ferroelectric LiTaO₃ in R3c, no. 161 by r2SCAN+rVV10 -> volume per atom 10.4 Å3/atom [experiment: volume 10.57 Å³/atom (293 K, diffraction)]
Na₂TiCl₆ in P-31m, no. 162, (0001)-oriented surface by r2SCAN+rVV10 -> γ_surf 0.08 J/m^2
Tl-doped SnSe (10^19.3 cm⁻³) grown at 300 °C with an anion share of 1 by VASP (PBEsol) -> log₁₀ of the hole density in cm⁻³ 19.61, acceptor level measured from the valence-band edge 0.00121 eV, dopant supersaturation -0.419 eV
ZrO2: monoclinic ZrO2 with 3 O removed, in charge state +1, structure 75a8e4 by our DFT code (PBEsol) -> energy referenced to the starting point 0.53 eV
SiO2: α-quartz with 2 O and 2 H added, structure 093488 by DFT-r2SCAN -> energy referenced to the starting point 0.07 eV
MgCuZn in Imma, no. 74 by DFT-r2SCAN -> magnetic moment per atom 0.00 μB/atom
Heusler Co₂VSn, pair: Sn V by a learned potential, in random cells that it relaxed and DFT didn't -> ordering energy from a machine-learned potential 91 meV/atom
Gd4Ir3Pd in Im-3m by DFT-r2SCAN -> magnetic moment per atom 3.50 μB/atom
TiN electrode on a dielectric bilayer of 2.1 nm HfO₂ and 0.5 nm SiO₂ with 1 yttrium, 3 nitrogen and 4 molybdenum atoms in the capping, oxygen and contact planes respectively by VASP (PBE) -> threshold voltage V_th 0.491 V, log10 of the gate leakage J_leak -5.08 A/cm², areal carrier density in the channel 3.40 10¹²/cm², effective work function 4.69 eV
Mn2NiGe2 in P-6m2 by DFT-r2SCAN -> D_calc 7.06 g/cm3, atomization energy per atom 4.01 eV atom⁻¹, density of states at the Fermi level 0.155 per eV per atom
Si: the Si(001) surface with 1 Cl and 2 F added, and 1 Si removed, structure ce1566 by our DFT code (PBEsol) -> energy referenced to the starting point 0.02 eV
Na₃ZnB₅O₁₀ in P2₁/c, no. 14 by DFT-r2SCAN -> volume per atom 11.2 Å3/atom
SmCoO₃ in Pnma, no. 62, (112)-oriented surface, spin-unpolarized by DFT-r2SCAN (remark: 4f levels left out) -> valence band maximum below the vacuum level 5.51 eV
RhIn₂ in Fddd, no. 70 by DFT-PBEsol -> volume per atom 19.4 Å3/atom
CsNi5SnSe2 in P4/mmm by DFT-PBE -> ΔH_f -0.41 eV atom⁻¹
Cd(bipyridine)[Pt(CN)4] at +1.1% strain by our DFT code (PBE-D4) -> SO₂ binding energy 65.1 kJ mol⁻¹, N₂O binding energy 28.2 kJ mol⁻¹, D_calc 1.31 g/cm3, PLD 4.1 Å
TlVO₃·H₂O in P2₁, no. 4 by r2SCAN+rVV10 -> stabilization energy due to electron self-trapping 0.42 eV, depth of the electron polaron state below the conduction band minimum 1.01 eV, electron polaron hopping barrier 0.06 eV
Sr(HSeO₃)₂ in P-1, no. 2 by r2SCAN+rVV10 -> theoretical minimum direct band gap 4.82 eV
PdGa in P2₁3, no. 198, (100)-oriented surface by PET-MAD, on a structure that it relaxed and DFT didn't -> C adsorption energy from a machine-learned potential (structure relaxed with the same potential) 3.76 eV, ΔE_ads of CH₃ (ML potential for both geometry optimisation and energy) 0.64 eV, ΔE_ads(C) − ΔE_ads(CH₃) (MLIP energies, MLIP-relaxed geometry) 3.13 eV
wurtzite BeTe by the study of doping limits (r2SCAN+rVV10, against HSE06's band edges) -> E_pin(p-type) − E_VBM -1.07 eV, n-type doping limit below the CBM 0.99 eV
GaN: GaN with 1 Al and 2 H added, and 1 Ga removed, in charge state +2, structure 2b1288 by DFT-r2SCAN -> energy referenced to the starting point -0.34 eV
Sr in Ga32In4N36 by HSE06 with charge correction, and PBE+U band edges corrected to HSE06 -> trap energy E_T − E_V 0.9906 eV
NbMoO2(PO4)2 in P4 by DFT-r2SCAN -> volume per atom 11.8 Å3/atom
CsBaInTe₃ in Cmcm, no. 63 by r2SCAN+rVV10 -> volume per atom 43.8 Å3/atom